DFT results

Mo4SSe6Te in Pm (ε_[010] = +1.5%, uniaxial) was studied in PBE+D3(BJ), where its cell volume per atom equals 20.2 Å^3/atom.

Within rigid-ion Morse (force field), Mg3ZnSi2O8 in Pmc21 (remark: without LO-TO splitting) is found to have a maximum zone-center phonon frequency (no LO-TO splitting) of 912 1/cm.

ordered Mg0.5Cd0.5S in R-3m ((0001) plane strained biaxially by -1.5%) was studied in PBE, where its cell volume per atom equals 19.0 Å^3/atom.

Within rev-vdW-DF2, Ta2W2Se5Te3 in P3m1 (+1.5% biaxial strain in the (0001) plane) (remark: doubtful: the average over energy may be far from the value at the Fermi level itself, and can even change the other way) is found to have an electronic DOS in a window of about ±0.4 eV centered on the Fermi energy of 0.396 states/eV per atom.

Within PET-OMAD-S (machine-learned potential), NbSiAs in P4/nmm is found to have a cell volume per atom of 15.9 Å^3/atom. In experiments on it, the volume is 16.04 Å³/atom (diffraction).

Within PBE, CaCuS2 in P4/mmm is found to have a cell volume per atom of 20.1 Å^3/atom.

Within r2SCAN, HfGeSiO6 in P2 is found to have an electron effective mass m* of 0.61 mₑ.

Within PBEsol, TiVO4 in Pc ((010) plane strained biaxially by -1.5%) is found to have a maximum distance from Ti to its first-shell neighbors of 2.035 Å and a relative change in the (010) interplanar spacing of 1.705 %.

Tm4Pr2Co2Sn in Immm was studied in PBE, where its cell parameter a equals 9.360 Å, its unit-cell edge length b equals 9.665 Å and its unit-cell parameter c equals 10.12 Å.

Within PBEsol, SrCd2F6 in P-3m1 is found to have an εs of 8.9.

Within PBE, α-ThSi2-type LaSi2 in I41/amd is found to have a ρ_calc of 4.967 g/cm3, an average nearest-neighbour interatomic distance of 2.620 Å, a cell parameter a of 4.343 Å, a unit-cell parameter c of 13.83 Å and an average distance from the La site to its 12 nearest neighbors of 3.242 Å. As measured, it has a density of 5.14 g/cm³ (tetragonal, theoretical density) and a = 4.31, c = 13.8 Å (β, α-ThSi2 type).

Within RPBE, a sheet of CdZn3O4 is found to have a directional harmonic mean hole mass ⟨1/mh*⟩⁻¹ of 1.820 mₑ.

Within PBEsol, ScAlIn2O6 in R3 ((10-10) plane strained biaxially by -1.2%) (remark: doubtful) is found to have a directional harmonic mean hole mass ⟨1/mh*⟩⁻¹ of 2.734 mₑ.

Within PBEsol, CdMnTe2 in P3m1 (remark: not the ground state) is found to have a largest local magnetic moment (spin contribution) of 4.382 μB and a directional harmonic mean hole mass ⟨1/mh*⟩⁻¹ of 0.186 mₑ.

Nb2O5 in Pbam (ε_[010] = +0.5%, uniaxial) was studied in HSE06, where its computed VBM–CBM gap equals 4.02 eV. When unstrained Nb2O5 (amorphous) is measured, the band gap is 3.4 eV.

PbGa2ZrO6 in R32 was studied in revPBE (remark: doubtful: it includes the strain energy of another functional's geometry), where its E_form equals -1.72 eV/atom.

Within HSE06@PBE, SbBN2 in P-3m1 (+1.5% uniaxial strain along [0001]) is found to have a computed direct band gap of 2.708 eV.

HgZnPI in Pmm2 ((001) plane strained biaxially by +1%) was studied in PBEsol, where its computed direct band gap equals 1.162 eV.

Within PET-OMAD-S+D3(BJ) (machine-learned potential), InBNP in P-6m2 (remark: doubtful: it relaxed to a cell whose proportions differ from the given one's by over 8%) is found to have a lowest optical phonon frequency at Γ (imaginary shown as negative) of -191.8 1/cm.

Within LDA, RuCoAl2 in P4/mmm is found to have a cell volume per atom of 12.0 Å^3/atom.

PtZn in P63/mmc was studied in revTPSS (remark: doubtful), where its electronic DOS in a window of about ±0.2 eV centered on the Fermi energy equals 0.278 states/eV per atom.

Within PBE, glaserite-type K3NaCr2O8 (-3% axial strain along [0001] at fixed cross-section) (remark: without LO-TO splitting) is found to have a maximum zone-center phonon frequency (no LO-TO splitting) of 972 1/cm. When unstrained K3NaCr2O8 (P-3m1) is measured, the highest zone-centre phonon is 943.5 cm⁻¹ (powder, 297 K, infrared absorption).

Within PBEsol, Ti2Nb3VN6 in P3m1 ((0001) plane strained biaxially by +3%) is found to have a cell volume per atom of 10.0 Å^3/atom.

Sb in Pm-3m was studied in SCAN, where its cell volume per atom equals 29.0 Å^3/atom. Experiment gives Sb (Pm-3m) a volume of 31.55 Å³/atom (diffraction).

RbTlMg2F6 in P4/mmm was studied in PBEsol (remark: doubtful), where its electron effective mass m* equals 0.67 mₑ.

MoRu2Al in Fm-3m was studied in PBEsol, where its electronic DOS in a window of about ±0.2 eV centered on the Fermi energy equals 0.951 states/eV per atom and its mean Fermi velocity ⟨vF⟩ equals 2.434 10⁵ m/s.

Within revPBE, ordered Hf0.25Ti0.75O2 in P2 (ε_[001] = +1%, uniaxial) is found to have a computed VBM–CBM gap of 2.72 eV.

Within PW91, AuNi3Sn4 in P2/m is found to have an E_form of -0.12 eV/atom.

A 2D sheet of GaTe (biaxially strained in plane by +6%) was studied in SevenNet-l3i5+D3(BJ) (machine-learned potential) (remark: without LO-TO splitting), where its maximum zone-center phonon frequency (no LO-TO splitting) equals 244 1/cm.

Within PBEsol, Bi2TaSbO8 in Cm (+1.5% biaxial strain in the (010) plane, other dimensions held) is found to have an electron effective mass m* of 1.03 mₑ.

Al3As2Sb in P3m1 was studied in PBEsol (remark: doubtful), where its electron effective mass m* equals 0.10 mₑ.

Within GW (G0W0 from PBE), WZ InP is found to have a computed direct band gap of 1.340 eV. When InP (P63mc) is measured, the band gap is 1.42 eV (nanostructure, 300 K, photoluminescence).